Relaxed structures from a DFT study of Si on Pb's site in PbSe (Fm-3m)

They can include metastable forms and reference structures, such as a clean host or a free molecule. Learned potentials proposed many of the starting structures, and made any amorphous part.

A periodic cell (Pb26Se27Si), relaxed in r2SCAN+rVV10:
54
Lattice="9.2109 0 -9.2109 0 9.2109 -9.2109 9.2109 9.2109 0" pbc="T T T"
Pb 12.346 12.336 -18.362
Si 9.454 9.378 -18.179
Se 9.202 9.245 -15.675
Se 12.236 12.293 -15.4
Se 15.304 15.342 -15.42
Pb 6.237 9.228 -15.323
Pb 12.376 9.242 -15.267
Pb 9.279 12.342 -15.295
Pb 15.421 12.303 -15.301
Pb 12.351 15.381 -15.292
Se 9.155 6.107 -12.371
Se 6.052 9.198 -12.378
Se 12.211 9.207 -12.334
Se 9.158 12.252 -12.349
Se 15.299 12.256 -12.338
Se 12.22 15.338 -12.335
Pb 6.211 6.155 -12.225
Pb 12.335 6.161 -12.219
Pb 3.105 9.227 -12.194
Pb 9.28 9.218 -12.238
Pb 6.198 12.286 -12.237
Pb 12.343 12.304 -12.219
Pb 9.27 15.391 -12.198
Se 6.053 6.104 -9.277
Se 12.195 6.135 -9.264
Se 9.088 9.107 -9.341
Se 6.074 12.247 -9.274
Se 12.221 12.285 -9.258
Se 9.154 15.306 -9.27
Se 9.177 2.679 -9.248
Pb 6.207 3.043 -9.158
Pb 9.258 6.161 -9.174
Se 2.742 9.24 -9.223
Pb 6.199 9.218 -9.156
Se 15.254 9.198 -9.248
Pb 9.259 12.358 -9.171
Pb 6.235 15.393 -9.162
Pb 3.097 6.167 -9.148
Pb 12.358 9.238 -9.149
Se 6.099 3.057 -6.205
Se 3.02 6.136 -6.195
Se 9.163 6.14 -6.233
Se 6.091 9.204 -6.219
Se 12.236 9.218 -6.188
Se 9.166 12.285 -6.207
Pb 3.139 3.1 -6.077
Pb 0.073 6.162 -6.123
Pb 6.211 6.158 -6.097
Pb 9.281 9.238 -6.073
Se 9.178 9.2 -3.176
Se 3.01 3.06 -3.119
Se 6.076 6.123 -3.137
Pb 0.061 3.041 -3.019
Pb 6.261 9.216 -2.962

A periodic cell (Pb26Se27Si, charge +2), relaxed in r2SCAN+rVV10 with forces of up to 0.26 eV/Å left:
54
Lattice="9.2109 0 -9.2109 0 9.2109 -9.2109 9.2109 9.2109 0" pbc="T T T"
Si 9.942 9.965 -17.688
Se 9.222 9.255 -15.746
Se 12.213 12.244 -15.417
Se 15.313 15.343 -15.415
Pb 15.362 12.309 -15.295
Pb 12.353 15.328 -15.281
Se 9.154 6.119 -12.359
Se 6.068 9.199 -12.351
Se 12.203 9.205 -12.274
Pb 6.167 12.294 -12.259
Se 9.159 12.259 -12.277
Pb 12.34 12.306 -12.272
Se 15.302 12.25 -12.328
Se 12.215 15.34 -12.318
Pb 6.183 6.131 -12.244
Pb 12.333 6.154 -12.233
Pb 9.211 9.185 -12.208
Pb 15.463 9.218 -12.173
Pb 9.26 15.401 -12.161
Se 6.062 6.116 -9.265
Se 9.087 9.054 -9.332
Se 6.144 12.258 -9.262
Se 9.188 2.66 -9.229
Pb 12.47 3.267 -9.205
Pb 9.234 6.176 -9.189
Se 12.197 6.182 -9.243
Se 2.668 9.249 -9.196
Pb 6.211 9.186 -9.216
Pb 12.414 9.218 -9.196
Se 15.294 9.21 -9.226
Se 12.256 12.297 -9.248
Pb 15.254 12.259 -9.169
Pb 9.243 12.388 -9.182
Se 9.176 15.268 -9.243
Pb 6.263 15.4 -9.164
Pb 12.298 15.259 -9.15
Se 6.113 3.048 -6.202
Se 3.027 6.122 -6.182
Se 9.177 6.189 -6.223
Se 6.148 9.207 -6.215
Se 12.255 9.206 -6.165
Se 9.171 12.299 -6.165
Pb 3.152 3.112 -6.062
Pb 6.191 6.155 -6.091
Pb 15.271 9.215 -6.118
Pb 9.275 15.258 -6.128
Pb 9.218 3.275 -5.951
Pb 9.229 9.221 -6.011
Pb 3.283 9.182 -5.93
Pb 9.255 12.259 -3.172
Se 3.007 3.048 -3.096
Se 6.084 6.133 -3.125
Se 9.193 9.213 -3.13
Pb 12.306 9.215 -3.149

A periodic cell (Pb26Se27Si, charge +1, atomic moments summing to 0.6 μB), relaxed in r2SCAN+rVV10 with forces of up to 0.12 eV/Å left:
54
Lattice="9.2109 0 -9.2109 0 9.2109 -9.2109 9.2109 9.2109 0" pbc="T T T"
Pb 12.372 12.366 -18.369
Si 9.583 9.505 -18.051
Se 9.213 9.233 -15.749
Se 12.237 12.285 -15.399
Se 15.313 15.338 -15.424
Pb 6.161 9.217 -15.339
Pb 15.4 12.292 -15.311
Pb 9.272 12.369 -15.272
Pb 12.352 15.36 -15.29
Se 9.148 6.115 -12.358
Se 6.055 9.196 -12.371
Pb 3.093 9.216 -12.27
Se 12.199 9.2 -12.312
Se 9.151 12.249 -12.33
Se 15.294 12.249 -12.343
Pb 6.18 12.281 -12.252
Se 12.212 15.337 -12.324
Pb 6.191 6.144 -12.241
Pb 12.332 6.151 -12.232
Pb 9.241 9.203 -12.218
Pb 12.334 12.294 -12.242
Pb 9.261 15.393 -12.199
Se 6.068 6.114 -9.28
Se 12.194 6.144 -9.259
Se 9.101 9.118 -9.328
Se 15.294 9.196 -9.252
Se 6.096 12.247 -9.279
Se 12.227 12.284 -9.254
Se 9.158 15.413 -9.269
Se 9.18 2.577 -9.247
Pb 6.15 3.031 -9.165
Pb 3.102 6.115 -9.15
Pb 9.252 6.205 -9.177
Se 2.671 9.23 -9.215
Pb 6.21 9.207 -9.19
Pb 12.403 9.226 -9.159
Pb 9.25 12.459 -9.177
Pb 6.231 15.389 -9.171
Se 6.112 3.051 -6.21
Se 3.024 6.136 -6.191
Se 9.168 6.147 -6.234
Se 6.114 9.199 -6.227
Se 12.251 9.216 -6.176
Se 9.174 12.286 -6.199
Pb 3.151 3.102 -6.071
Pb 0.069 6.112 -6.119
Pb 6.199 6.152 -6.101
Pb 3.193 9.223 -6.031
Pb 9.27 9.226 -6.03
Pb 0.055 3.028 -3.074
Se 3.004 3.051 -3.105
Se 6.077 6.125 -3.138
Se 9.176 9.198 -3.137
Pb 6.246 9.205 -2.978

A periodic cell (Pb26Se27Si, charge +2), relaxed in r2SCAN+rVV10 with forces of up to 0.19 eV/Å left:
54
Lattice="9.2109 0 -9.2109 0 9.2109 -9.2109 9.2109 9.2109 0" pbc="T T T"
Pb 12.326 12.331 -18.361
Si 9.785 9.218 -17.849
Se 9.309 9.223 -15.585
Se 12.257 12.292 -15.378
Se 15.345 15.359 -15.423
Pb 6.139 9.231 -15.325
Pb 9.278 12.333 -15.31
Pb 15.394 12.302 -15.297
Pb 12.375 15.36 -15.263
Pb 12.487 9.232 -15.152
Se 9.161 12.276 -12.358
Se 9.159 6.142 -12.342
Pb 6.174 6.154 -12.25
Pb 3.104 9.228 -12.288
Se 6.076 9.207 -12.349
Pb 9.257 9.24 -12.293
Se 12.224 9.214 -12.256
Se 15.303 12.263 -12.331
Se 12.209 15.358 -12.291
Pb 15.474 9.231 -12.165
Pb 6.18 12.298 -12.249
Pb 12.342 12.302 -12.242
Se 9.055 9.264 -9.366
Se 9.124 2.086 -9.298
Se 6.081 6.142 -9.264
Se 6.065 12.274 -9.262
Se 9.12 16.35 -9.297
Pb 3.127 6.129 -9.15
Se 12.207 6.157 -9.229
Pb 9.242 6.29 -9.183
Pb 15.325 6.26 -9.157
Pb 6.13 9.238 -9.169
Se 15.141 9.214 -9.217
Pb 9.242 12.243 -9.186
Pb 15.33 12.199 -9.156
Se 12.208 12.276 -9.228
Se 2.837 9.222 -9.114
Pb 12.331 9.227 -9.146
Se 6.133 3.068 -6.209
Se 3.046 6.149 -6.166
Se 9.194 6.159 -6.216
Se 6.169 9.214 -6.197
Se 9.196 12.281 -6.216
Pb 3.168 3.107 -6.053
Pb 0.069 6.133 -6.087
Pb 6.187 6.153 -6.085
Pb 9.283 9.228 -6.094
Se 12.303 9.221 -6.123
Se 9.206 9.216 -3.276
Se 3.002 3.069 -3.082
Se 6.093 6.15 -3.119
Pb 9.273 6.261 -3.099
Pb 9.273 12.2 -3.095
Pb 3.133 6.154 -3.029

A periodic cell (Pb26Se27Si, charge +1, atomic moments summing to 0.5 μB), relaxed in r2SCAN+rVV10:
54
Lattice="9.2109 0 -9.2109 0 9.2109 -9.2109 9.2109 9.2109 0" pbc="T T T"
Pb 12.379 12.36 -18.377
Si 9.594 9.554 -18.055
Se 9.222 9.229 -15.769
Se 12.243 12.268 -15.405
Se 15.316 15.321 -15.433
Pb 6.163 9.2 -15.342
Pb 9.275 12.363 -15.269
Pb 12.36 15.344 -15.292
Se 9.153 6.094 -12.367
Se 6.062 9.176 -12.375
Pb 3.097 9.198 -12.278
Se 12.207 9.182 -12.322
Se 9.154 12.227 -12.333
Se 15.3 12.225 -12.346
Pb 6.187 12.268 -12.26
Se 12.218 15.318 -12.334
Pb 6.198 6.12 -12.246
Pb 9.249 9.183 -12.226
Pb 12.341 12.279 -12.248
Pb 9.268 15.369 -12.203
Se 6.069 6.094 -9.283
Se 12.202 6.133 -9.26
Se 9.101 9.07 -9.334
Se 15.306 9.18 -9.255
Se 6.103 12.226 -9.284
Se 12.243 12.274 -9.258
Se 9.163 15.33 -9.274
Se 9.184 2.605 -9.249
Pb 3.102 6.096 -9.161
Pb 9.259 6.168 -9.184
Se 2.668 9.227 -9.212
Pb 6.214 9.183 -9.195
Pb 12.409 9.212 -9.17
Pb 15.354 12.235 -9.173
Pb 9.259 12.398 -9.186
Pb 6.242 15.367 -9.177
Se 6.114 3.031 -6.214
Se 3.028 6.119 -6.2
Se 9.176 6.136 -6.24
Se 6.119 9.182 -6.236
Se 12.254 9.198 -6.184
Se 9.18 12.274 -6.198
Pb 3.155 3.082 -6.079
Pb 0.072 6.094 -6.13
Pb 6.21 6.135 -6.101
Pb 6.193 12.281 -6.1
Pb 3.2 9.21 -6.03
Pb 9.276 9.21 -6.032
Se 3.015 3.03 -3.114
Se 6.083 6.105 -3.143
Se 9.179 9.182 -3.139
Pb 9.27 12.231 -3.091
Pb 3.128 6.135 -3.023
Pb 6.255 9.188 -2.984

A periodic cell (Pb26Se27Si, charge +1, atomic moments summing to 0.5 μB), relaxed in r2SCAN+rVV10 with forces of up to 0.10 eV/Å left:
54
Lattice="9.2109 0 -9.2109 0 9.2109 -9.2109 9.2109 9.2109 0" pbc="T T T"
Pb 12.328 12.339 -18.397
Se 9.22 9.214 -15.762
Se 15.323 15.37 -15.462
Pb 9.281 12.341 -15.351
Se 12.239 12.297 -15.434
Pb 12.357 15.359 -15.319
Se 9.151 6.139 -12.364
Se 6.055 9.208 -12.404
Se 9.153 12.26 -12.393
Se 15.293 12.275 -12.382
Se 12.21 15.366 -12.351
Pb 6.179 6.156 -12.285
Pb 9.242 9.222 -12.26
Se 12.202 9.213 -12.344
Pb 6.196 12.299 -12.276
Pb 12.34 12.298 -12.261
Se 9.088 9.269 -9.366
Se 9.159 2.844 -9.293
Se 12.218 6.144 -9.283
Se 6.095 6.157 -9.309
Se 15.273 9.217 -9.279
Se 6.081 12.28 -9.311
Se 12.189 12.274 -9.29
Se 9.171 15.938 -9.288
Pb 6.223 3.046 -9.207
Pb 9.249 5.947 -9.215
Pb 3.142 6.086 -9.193
Pb 15.373 6.219 -9.207
Se 2.701 9.205 -9.239
Pb 6.202 9.229 -9.222
Pb 12.384 9.221 -9.194
Pb 9.256 12.21 -9.22
Si 0.39 9.031 -8.863
Se 6.106 3.081 -6.251
Se 6.123 9.219 -6.263
Se 9.174 12.273 -6.279
Pb 6.16 0.031 -6.163
Se 3.03 6.144 -6.222
Se 9.173 6.142 -6.24
Se 12.255 9.215 -6.2
Pb 3.15 3.1 -6.109
Pb 0.061 6.09 -6.114
Pb 6.189 6.157 -6.128
Pb 3.197 9.235 -6.058
Pb 9.276 9.223 -6.082
Pb 6.205 12.302 -6.129
Se 6.082 6.157 -3.167
Se 9.188 9.218 -3.197
Pb 3.094 0.024 -3.091
Se 3.002 3.076 -3.147
Pb 3.126 6.152 -3.061
Pb 9.261 6.215 -3.093
Pb 0.052 3.04 -3.026
Pb 6.252 9.232 -3.011

A periodic cell (Pb26Se27Si), relaxed in r2SCAN+rVV10 with forces of up to 0.11 eV/Å left:
54
Lattice="9.2109 0 -9.2109 0 9.2109 -9.2109 9.2109 9.2109 0" pbc="T T T"
Pb 15.446 15.42 -18.36
Pb 12.333 12.333 -18.349
Si 9.462 9.255 -18.171
Se 9.213 9.217 -15.686
Se 12.239 12.294 -15.394
Se 15.314 15.356 -15.408
Pb 6.231 9.236 -15.324
Pb 12.377 9.241 -15.259
Pb 9.289 12.333 -15.306
Pb 15.427 12.309 -15.291
Pb 12.357 15.382 -15.28
Se 6.059 9.217 -12.362
Se 9.155 6.139 -12.346
Se 12.217 9.216 -12.324
Se 9.158 12.276 -12.347
Se 15.301 12.283 -12.332
Se 12.226 15.355 -12.317
Pb 9.278 3.049 -12.179
Pb 6.206 6.176 -12.225
Pb 12.348 6.166 -12.212
Pb 3.104 9.237 -12.196
Pb 9.275 9.235 -12.222
Pb 15.478 9.238 -12.162
Pb 6.208 12.3 -12.221
Pb 12.35 12.308 -12.213
Pb 9.279 15.42 -12.192
Se 6.074 6.138 -9.268
Se 12.209 6.138 -9.254
Se 9.097 9.181 -9.325
Se 6.076 12.278 -9.266
Se 12.212 12.297 -9.252
Se 9.171 15.516 -9.25
Se 9.174 2.802 -9.246
Pb 6.249 3.049 -9.151
Pb 9.272 6.113 -9.156
Se 2.732 9.216 -9.207
Pb 6.206 9.236 -9.154
Se 15.254 9.216 -9.243
Pb 9.271 12.405 -9.158
Pb 3.126 6.149 -9.139
Pb 12.375 9.239 -9.139
Se 6.101 3.073 -6.199
Se 3.026 6.142 -6.187
Se 9.168 6.139 -6.212
Se 6.098 9.217 -6.208
Se 12.245 9.219 -6.176
Se 9.171 12.295 -6.211
Pb 3.147 3.093 -6.068
Pb 0.076 6.148 -6.09
Pb 6.217 6.167 -6.079
Pb 9.288 9.238 -6.053
Se 9.182 9.215 -3.17
Se 3.015 3.072 -3.109
Se 6.091 6.149 -3.122

A periodic cell (Pb63Se64Si), relaxed in r2SCAN+rVV10:
128
Lattice="-12.2813 0 12.2813 0 12.2813 12.2813 -12.2813 12.2813 0" pbc="T T T"
Pb -3.027 3.025 0.042
Pb -9.222 9.219 0.045
Se -12.214 12.323 2.801
Pb -6.096 3.078 3.109
Se -3.034 3.069 3.099
Pb -9.166 6.147 3.109
Se -6.106 6.143 3.103
Pb -12.233 9.22 3.055
Se -9.178 9.213 3.1
Pb -15.301 12.289 3.059
Se -15.323 12.28 6.147
Pb -9.172 3.073 6.182
Se -6.108 3.069 6.173
Pb -12.245 6.146 6.185
Se -9.178 6.141 6.172
Pb -6.097 6.147 6.182
Se -3.036 6.138 6.169
Pb -15.309 9.216 6.175
Se -12.249 9.213 6.152
Pb -9.175 9.21 6.179
Se -6.109 9.211 6.171
Pb -18.373 12.28 6.194
Pb -12.234 12.291 6.195
Se -9.197 12.282 6.166
Pb -6.085 12.281 6.199
Pb -15.314 15.348 6.18
Se -12.248 15.34 6.168
Pb -12.244 18.44 6.195
Se -12.269 12.269 9.149
Se -9.183 3.067 9.244
Se -12.252 6.124 9.242
Pb -9.182 6.142 9.247
Se -6.113 6.138 9.246
Se -15.326 9.207 9.237
Pb -12.252 9.19 9.23
Se -9.186 9.208 9.24
Se -3.042 9.208 9.24
Se -18.417 12.279 9.241
Pb -15.335 12.274 9.234
Se -6.121 12.28 9.23
Pb -18.385 15.344 9.25
Se -15.324 15.344 9.24
Se -9.184 15.349 9.246
Pb -15.312 18.423 9.249
Se -12.253 18.419 9.231
Pb -12.239 3.024 9.252
Pb -15.309 6.135 9.251
Pb -18.389 9.219 9.254
Pb -6.102 9.216 9.251
Pb -21.502 12.287 9.258
Pb -9.162 12.28 9.26
Pb -2.997 12.279 9.288
Pb -6.102 15.348 9.254
Pb -12.248 15.364 9.254
Pb -9.179 18.426 9.252
Pb -12.244 21.528 9.287
Se -12.212 2.794 12.347
Pb -18.377 6.15 12.32
Se -15.319 6.126 12.311
Se -9.193 6.139 12.314
Pb -12.234 6.16 12.322
Se -12.263 9.128 12.298
Se -18.407 9.215 12.314
Pb -15.33 9.197 12.312
Pb -9.167 9.223 12.318
Se -6.113 9.203 12.313
Se -21.758 12.323 12.346
Pb -18.364 12.294 12.326
Se -15.413 12.27 12.294
Pb -12.236 12.29 12.328
Se -9.245 12.275 12.3
Pb -6.04 12.287 12.32
Se -3.079 12.281 12.305
Se -18.391 15.341 12.315
Se -12.257 15.298 12.303
Pb -21.415 15.396 12.33
Pb -15.306 15.363 12.316
Pb -9.176 15.355 12.32
Se -6.105 15.353 12.315
Pb -18.369 18.44 12.321
Se -15.33 18.42 12.311
Se -9.182 18.43 12.313
Pb -12.241 18.493 12.316
Pb -15.271 21.534 12.319
Se -12.25 21.463 12.309
Si -24.283 12.526 12.56
Se -12.259 12.276 15.315
Pb -15.315 6.145 15.385
Se -12.246 6.141 15.367
Pb -18.38 9.211 15.388
Se -15.319 9.21 15.377
Pb -12.241 9.227 15.393
Se -9.178 9.216 15.382
Pb -21.413 12.295 15.43
Se -18.392 12.284 15.366
Pb -15.297 12.284 15.399
Pb -9.168 12.286 15.395
Se -6.105 12.283 15.38
Pb -24.51 15.394 15.425
Se -21.451 15.36 15.389
Pb -18.371 15.367 15.395
Se -15.313 15.351 15.38
Pb -12.239 15.352 15.384
Se -9.179 15.351 15.382
Pb -21.441 18.437 15.397
Se -18.386 18.424 15.385
Pb -15.31 18.428 15.388
Se -12.246 18.43 15.378
Pb -18.376 21.497 15.391
Se -15.315 21.494 15.378
Se -12.249 9.203 18.447
Se -15.332 12.28 18.443
Pb -15.311 9.213 18.462
Pb -12.24 12.285 18.517
Se -9.183 12.282 18.454
Pb -21.448 15.362 18.47
Se -18.389 15.353 18.455
Pb -15.308 15.352 18.462
Se -12.248 15.35 18.454
Se -21.458 18.423 18.454
Pb -18.377 18.431 18.464
Se -15.317 18.42 18.451
Pb -21.453 21.498 18.465
Se -18.39 21.494 18.454
Se -12.26 12.278 21.481
Se -15.32 15.343 21.524
Se -18.393 18.42 21.527
Se -21.468 21.492 21.525

A periodic cell (Pb63Se64Si, charge +2), relaxed in r2SCAN+rVV10:
128
Lattice="-12.2813 0 12.2813 0 12.2813 12.2813 -12.2813 12.2813 0" pbc="T T T"
Pb -9.16 9.178 0.041
Se -12.121 12.29 2.912
Pb -6.102 3.086 3.116
Se -3.038 3.072 3.077
Pb -9.161 6.146 3.112
Se -6.112 6.149 3.086
Pb -12.232 9.179 3.112
Se -9.181 9.217 3.091
Se -12.252 9.23 6.097
Se -15.318 12.291 6.134
Se -12.252 15.352 6.096
Pb -9.154 3.085 6.17
Se -6.112 3.08 6.158
Pb -12.251 6.144 6.18
Se -9.184 6.149 6.161
Se -3.035 6.148 6.152
Pb -6.093 6.15 6.177
Pb -15.328 9.224 6.162
Pb -9.158 9.206 6.184
Se -6.113 9.221 6.157
Pb -3.05 9.215 6.168
Pb -18.364 12.29 6.187
Se -9.183 12.29 6.218
Pb -15.328 15.357 6.161
Pb -12.23 12.29 6.283
Se -9.193 3.071 9.235
Pb -15.324 6.139 9.228
Se -12.256 6.146 9.232
Pb -9.176 6.148 9.228
Se -6.119 6.148 9.234
Pb -18.39 9.224 9.223
Se -15.328 9.22 9.224
Pb -12.255 9.183 9.197
Se -9.195 9.217 9.237
Pb -6.101 9.216 9.22
Se -3.044 9.229 9.226
Se -18.417 12.291 9.233
Pb -15.347 12.291 9.203
Se -12.277 12.291 9.157
Se -6.116 12.291 9.218
Pb -18.39 15.357 9.223
Se -15.327 15.361 9.224
Pb -12.254 15.398 9.193
Se -9.195 15.362 9.237
Pb -15.323 18.442 9.227
Se -12.255 18.436 9.229
Pb -9.156 12.29 9.266
Se -12.289 2.108 12.267
Pb -18.375 6.145 12.301
Se -15.325 6.146 12.297
Se -9.219 6.162 12.305
Pb -12.258 6.269 12.297
Se -12.276 9.141 12.279
Se -18.458 9.23 12.299
Pb -15.358 9.183 12.297
Pb -9.158 9.22 12.308
Se -6.095 9.216 12.302
Pb -3.097 9.313 12.312
Pb -18.27 12.29 12.32
Se -15.397 12.291 12.274
Pb -12.24 12.286 12.314
Se -9.311 12.291 12.308
Pb -6.117 12.291 12.305
Se -3.228 12.291 12.296
Pb -3.099 15.268 12.312
Pb -21.443 15.398 12.322
Se -18.459 15.351 12.299
Pb -15.361 15.397 12.297
Se -12.276 15.438 12.278
Pb -9.156 15.359 12.307
Se -6.094 15.365 12.301
Pb -12.257 18.317 12.297
Pb -18.375 18.434 12.301
Se -15.325 18.436 12.296
Se -9.218 18.418 12.304
Se -12.286 22.471 12.266
Se -21.643 12.289 12.434
Si -23.906 12.29 12.93
Se -12.247 12.29 15.243
Se -12.251 6.162 15.337
Pb -3.106 12.29 15.328
Se -12.25 18.418 15.337
Pb -15.327 6.149 15.376
Pb -18.37 9.206 15.393
Se -15.317 9.218 15.356
Pb -12.246 9.22 15.396
Se -9.188 9.226 15.366
Se -18.336 12.29 15.367
Pb -15.288 12.29 15.394
Pb -9.175 12.289 15.378
Se -6.1 12.29 15.378
Pb -24.513 15.399 15.394
Se -21.464 15.363 15.372
Pb -18.371 15.373 15.393
Se -15.318 15.363 15.356
Pb -12.247 15.358 15.398
Se -9.188 15.353 15.365
Pb -21.442 18.433 15.394
Se -18.393 18.431 15.368
Pb -15.326 18.431 15.376
Pb -18.384 21.494 15.399
Se -15.32 21.509 15.358
Pb -21.284 12.289 15.551
Se -15.333 12.29 18.434
Pb -12.245 12.29 18.436
Se -18.394 15.361 18.438
Se -21.466 18.431 18.443
Se -15.318 18.433 18.433
Se -18.393 21.501 18.44
Se -12.25 9.215 18.46
Pb -18.345 12.29 18.487
Se -9.172 12.289 18.454
Pb -21.44 15.373 18.465
Pb -15.33 15.365 18.45
Se -12.25 15.364 18.46
Pb -24.532 18.434 18.461
Pb -18.375 18.43 18.459
Pb -21.434 21.493 18.451
Se -12.255 12.289 21.326
Pb -9.222 12.289 21.446
Pb -12.239 9.311 21.456
Pb -15.292 12.291 21.54
Pb -12.239 15.267 21.455
Pb -18.382 15.366 21.502
Se -15.326 15.353 21.507
Pb -21.457 18.432 21.51
Se -18.4 18.433 21.515
Se -21.474 21.509 21.515

A periodic cell (Pb63Se64Si), relaxed in r2SCAN+rVV10 with forces of up to 0.12 eV/Å left:
128
Lattice="-12.2813 0 12.2813 0 12.2813 12.2813 -12.2813 12.2813 0" pbc="T T T"
Pb -3.012 3.034 0.037
Pb -9.203 9.212 0.04
Se -12.213 12.309 2.783
Pb -6.098 3.079 3.103
Se -3.04 3.076 3.095
Pb -9.167 6.149 3.112
Se -6.112 6.147 3.099
Pb -12.239 9.211 3.075
Se -9.184 9.219 3.096
Pb -15.306 12.291 3.058
Se -15.328 12.289 6.137
Pb -9.178 3.077 6.182
Se -6.116 3.079 6.166
Pb -12.249 6.146 6.189
Se -9.184 6.147 6.168
Se -3.042 6.147 6.164
Pb -6.098 6.15 6.183
Pb -15.314 9.225 6.173
Se -12.255 9.225 6.157
Pb -9.178 9.213 6.181
Se -6.115 9.219 6.168
Pb -18.372 12.289 6.196
Pb -12.233 12.291 6.212
Se -9.205 12.289 6.162
Pb -15.316 15.355 6.176
Se -12.254 15.353 6.166
Pb -12.249 18.443 6.191
Se -12.276 12.287 9.146
Se -9.188 3.077 9.239
Pb -15.314 6.141 9.248
Se -12.257 6.142 9.235
Pb -9.182 6.148 9.244
Se -6.12 6.146 9.241
Se -15.327 9.218 9.235
Pb -12.249 9.203 9.242
Se -9.19 9.216 9.236
Se -3.047 9.223 9.235
Se -18.424 12.29 9.237
Pb -15.329 12.288 9.233
Se -6.127 12.289 9.222
Pb -18.387 15.352 9.247
Se -15.326 15.358 9.236
Se -9.189 15.36 9.238
Pb -15.317 18.437 9.246
Se -12.257 18.432 9.228
Pb -12.246 3.032 9.267
Pb -18.391 9.227 9.25
Pb -6.104 9.216 9.253
Pb -21.505 12.29 9.256
Pb -9.162 12.288 9.269
Pb -12.247 15.371 9.255
Se -12.224 2.874 12.338
Pb -18.372 6.149 12.316
Se -15.329 6.141 12.308
Pb -12.239 6.117 12.322
Se -9.204 6.139 12.31
Se -18.404 9.227 12.31
Pb -15.319 9.201 12.313
Se -12.263 9.168 12.301
Pb -9.171 9.225 12.316
Se -6.116 9.214 12.31
Se -21.779 12.309 12.349
Pb -18.353 12.291 12.328
Se -15.422 12.285 12.286
Pb -12.225 12.294 12.336
Se -9.258 12.286 12.301
Pb -6.04 12.292 12.324
Se -3.084 12.289 12.302
Pb -21.443 15.384 12.322
Se -18.396 15.351 12.31
Pb -15.307 15.375 12.314
Se -12.261 15.354 12.303
Pb -9.178 15.357 12.317
Se -6.113 15.365 12.309
Pb -18.37 18.441 12.316
Se -15.335 18.432 12.307
Se -9.197 18.442 12.31
Pb -12.242 18.509 12.321
Pb -15.277 21.539 12.318
Se -12.239 21.572 12.322
Si -24.278 12.413 12.565
Se -12.26 12.287 15.304
Pb -15.318 6.147 15.384
Se -12.252 6.139 15.359
Pb -18.381 9.211 15.387
Se -15.325 9.217 15.372
Pb -12.244 9.224 15.392
Se -9.182 9.219 15.379
Pb -21.41 12.293 15.436
Se -18.4 12.29 15.355
Pb -15.295 12.288 15.404
Pb -9.157 12.289 15.403
Se -6.109 12.29 15.368
Pb -24.52 15.384 15.399
Se -21.461 15.362 15.381
Pb -18.377 15.371 15.392
Se -15.322 15.36 15.374
Pb -12.243 15.358 15.383
Se -9.183 15.357 15.379
Pb -21.446 18.435 15.396
Se -18.393 18.431 15.38
Pb -15.314 18.435 15.386
Se -12.251 18.443 15.367
Pb -18.378 21.503 15.386
Se -15.321 21.502 15.375
Se -12.254 9.217 18.448
Se -15.34 12.29 18.439
Se -12.255 15.362 18.449
Se -21.465 18.431 18.45
Se -15.323 18.431 18.446
Se -18.397 21.501 18.447
Pb -15.311 9.218 18.46
Pb -18.367 12.29 18.473
Pb -12.243 12.291 18.523
Se -9.199 12.289 18.451
Pb -21.455 15.368 18.466
Se -18.395 15.362 18.451
Pb -15.31 15.362 18.46
Pb -18.378 18.435 18.465
Pb -21.459 21.504 18.464
Se -12.261 12.289 21.481
Pb -18.385 15.364 21.535
Se -15.328 15.353 21.517
Pb -21.46 18.434 21.529
Se -18.399 18.432 21.523
Se -21.472 21.501 21.521
Pb -15.277 12.289 21.567
Pb -24.528 21.539 21.564

A periodic cell (Pb26Se27Si, charge +2), relaxed in r2SCAN+rVV10 with forces of up to 0.22 eV/Å left:
54
Lattice="9.2109 0 -9.2109 0 9.2109 -9.2109 9.2109 9.2109 0" pbc="T T T"
Si 10.462 10.458 -17.147
Se 11.859 11.808 -15.754
Se 9.217 9.273 -15.684
Se 15.255 15.289 -15.42
Pb 12.286 15.319 -15.322
Se 9.13 6.081 -12.379
Se 6.033 9.173 -12.363
Pb 9.174 9.164 -12.257
Se 12.198 9.168 -12.279
Se 9.127 12.246 -12.259
Se 15.271 12.216 -12.338
Pb 12.281 12.258 -12.254
Se 12.183 15.294 -12.348
Pb 6.153 6.111 -12.246
Pb 12.28 6.138 -12.239
Pb 6.15 12.257 -12.25
Pb 9.219 15.402 -12.159
Se 9.047 9.039 -9.355
Se 6.015 6.08 -9.265
Se 12.17 6.181 -9.272
Se 6.14 12.243 -9.269
Se 12.261 12.305 -9.35
Se 9.141 15.209 -9.257
Se 9.246 2.705 -9.156
Pb 9.181 6.128 -9.216
Pb 6.144 9.164 -9.226
Pb 12.345 9.194 -9.208
Se 15.219 9.188 -9.23
Se 2.716 9.276 -9.182
Pb 15.318 12.214 -9.203
Pb 9.202 12.335 -9.199
Pb 12.23 15.318 -9.186
Pb 6.239 15.401 -9.179
Se 5.976 2.996 -6.205
Se 2.97 5.906 -6.214
Se 9.124 6.182 -6.22
Se 12.248 9.014 -6.154
Se 6.123 9.161 -6.196
Pb 15.312 9.161 -6.163
Pb 9.211 15.316 -6.172
Pb 6.16 6.133 -6.119
Pb 9.196 9.192 -6.058
Pb 12.278 12.205 -6.126
Pb 6.147 12.255 -6.122
Se 9.05 12.301 -6.137
Pb 8.938 3.293 -5.912
Pb 3.289 8.878 -5.9
Se 2.979 3.001 -3.208
Se 9.169 9.193 -3.17
Se 6.047 6.094 -3.138
Pb 12.245 9.166 -3.093
Pb 9.2 12.219 -3.087
Pb 6.247 9.185 -2.94
Pb 3.283 3.291 -0.25
